Simulation summary

Calculations on the (110) surface of ZnO (space group F-43m) (8.0 Å film) with PBEsol yield an ionization potential of 5.99 eV. In the lab, ZnO (P63mc) shows an ionisation energy of 7.92 eV.

Calculations on 2H-ZnSe(11-20) surface (6.1-Å-thick slab) with r2SCAN+D4 yield a calculated E_g^dir of 2.807 eV. In the lab, bulk ZnSe (wurtzite, P63mc) shows a band gap of 2.8 eV.

Calculations on GaAlO3(11-20) surface (space group R3c, rhombohedral) (7.3-Å-thick slab) with HSE06@PBE yield a calculated band gap E_g of 3.95 eV. As measured, GaAlO3 (alloy, R-3c) has a band gap of 6.45 eV (film, XPS energy-loss onset).

Calculations on NbW3S7Se (space group Pm) with GFN1-xTB (tight binding) yield an average DOS within approximately ±0.4 eV of the Fermi level of 0.327 states/eV per atom.